When ordered Nb0.5Ta0.5C (P4/mmm, tetragonal) (in the VTaC2 lattice) is calculated with optB86b-vdW, the density of states within about 0.2 eV of the Fermi energy is 0.308 states/eV per atom and the mean Fermi velocity ⟨vF⟩ is 9.110 10⁵ m/s.
We ran PBEsol on ZrNbF6 (Fm-3m, cubic) (+3% biaxial strain parallel to (001)) and found that its density of states within about 0.2 eV of the Fermi energy is 1.081 states/eV per atom, its E_strain is 23.83 meV per atom and its mean in-plane stress (negative in compression) is 7.072 GPa.
When ordered In0.5Ga0.5P0.5Sb0.5 (R3m, rhombohedral) (uniaxial [0001] strain of +2.25%) is calculated with PBE+D3(BJ), the density of states within about 0.2 eV of the Fermi energy is 0.172 states/eV per atom and the mean Fermi velocity ⟨vF⟩ is 3.945 10⁵ m/s.
We ran r2SCAN on YH2 (Fm-3m, cubic) (in the LaH2 lattice) and found that its density of states within about 0.2 eV of the Fermi energy is 0.267 states/eV per atom and its mean Fermi velocity ⟨vF⟩ is 5.902 10⁵ m/s.
We ran LDA on NiAu (C2/m) and found that its density of states within about 0.2 eV of the Fermi energy is 1.222 states/eV per atom, its spin polarisation of the electronic states near the Fermi level is -53.42 % and its highest spin moment of any atom is 0.310 μ_B.
When Fe4Ni (R-3m) (at 6 GPa) is calculated with PBEsol, the density of states within about 0.2 eV of the Fermi energy is 1.643 states/eV per atom, the spin polarisation of the electronic states near the Fermi level is -6.10 % and the highest spin moment of any atom is 1.847 μ_B.
When TaNb3 (Fm-3m) is calculated with PBEsol, the density of states within about 0.2 eV of the Fermi energy is 1.455 states/eV per atom and the mean Fermi velocity ⟨vF⟩ is 5.378 10⁵ m/s.
When Mo2Co2NiSi4 (P3m1, trigonal) (biaxially strained by +3% in the (0001) plane, cell otherwise fixed) is calculated with PBEsol (remark: doubtful: the k-mesh, or the interpolation on it, may be too coarse), the density of states within about 0.2 eV of the Fermi energy is 0.621 states/eV per atom.
We ran PBE+rVV10L on PdNiSn2 (P-3m1) and found that its density of states within about 0.2 eV of the Fermi energy is 0.528 states/eV per atom and its mean Fermi velocity ⟨vF⟩ is 7.074 10⁵ m/s.
We ran LDA (VWN) on hexagonal close-packed Y and found that its density of states within about 0.2 eV of the Fermi energy is 2.021 states/eV per atom and its mean Fermi velocity ⟨vF⟩ is 2.532 10⁵ m/s.
We ran r2SCAN on MnFePtNi (Pmmm, orthorhombic) (+2% biaxial strain parallel to (100)) (remark: not the ground state) and found that its density of states within about 0.2 eV of the Fermi energy is 0.786 states/eV per atom, its spin polarisation of the electronic states near the Fermi level is -53.85 % and its highest spin moment of any atom is 3.596 μ_B.
When Co7GeSi (P3m1, trigonal) is calculated with PBE, the density of states within about 0.2 eV of the Fermi energy is 1.190 states/eV per atom, the spin polarisation of the electronic states near the Fermi level is -61.78 % and the highest spin moment of any atom is 1.659 μ_B.
When AgIn (P4/mmm, tetragonal) is calculated with rSCAN, the density of states within about 0.2 eV of the Fermi energy is 0.331 states/eV per atom and the mean Fermi velocity ⟨vF⟩ is 12.92 10⁵ m/s.
We ran PBE on GaGe (F-43m, cubic) (in the SnGe lattice) and found that its density of states within about 0.2 eV of the Fermi energy is 0.729 states/eV per atom and its mean Fermi velocity ⟨vF⟩ is 6.159 10⁵ m/s.
Measurements on CoPt (P4/mmm) find an ordered moment of 1.7 μB (for Co, on a powder). When L10 CoPt (P4/mmm) is calculated with PBE, the density of states within about 0.2 eV of the Fermi energy is 1.054 states/eV per atom, the mean Fermi velocity ⟨vF⟩ is 3.899 10⁵ m/s, the spin polarisation of the electronic states near the Fermi level is -62.56 % and the highest spin moment of any atom is 1.832 μ_B.
When ordered NiGe0.5Si0.5 (Pmm2, orthorhombic) is calculated with RPBE, the density of states within about 0.2 eV of the Fermi energy is 0.324 states/eV per atom and the mean Fermi velocity ⟨vF⟩ is 5.663 10⁵ m/s.
When HfTi5C2N2 (C2) is calculated with vdW-DF2, the density of states within about 0.2 eV of the Fermi energy is 0.864 states/eV per atom.
We ran SCAN on CaAgGaSb2 (P3m1) and found that its density of states within about 0.2 eV of the Fermi energy is 0.276 states/eV per atom.
We ran PBE on rutile VO2 (P42/mnm, tetragonal) (uniaxial [100] strain of +3%) and found that its density of states within about 0.2 eV of the Fermi energy is 0.470 states/eV per atom, its spin polarisation of the electronic states near the Fermi level is 96.71 % and its highest spin moment of any atom is 1.176 μ_B.
When NbCr (Cmmm) is calculated with PBE, the density of states within about 0.2 eV of the Fermi energy is 0.769 states/eV per atom and the mean Fermi velocity ⟨vF⟩ is 5.734 10⁵ m/s.
We ran LDA on AgS (F-43m) and found that its density of states within about 0.2 eV of the Fermi energy is 0.814 states/eV per atom and its mean Fermi velocity ⟨vF⟩ is 5.218 10⁵ m/s.
We ran r2SCAN on Be (P42/mnm, tetragonal) and found that its density of states within about 0.2 eV of the Fermi energy is 0.074 states/eV per atom.
We ran PBEsol on WN (P63/mmc) and found that its density of states within about 0.2 eV of the Fermi energy is 0.388 states/eV per atom and its mean Fermi velocity ⟨vF⟩ is 8.243 10⁵ m/s.
When Zn5STe4 (I4/mmm) is calculated with vdW-DF-C09 (remark: doubtful: it relaxed to a cell whose proportions differ from the given one's by over 8%), the density of states within about 0.2 eV of the Fermi energy is 0.375 states/eV per atom.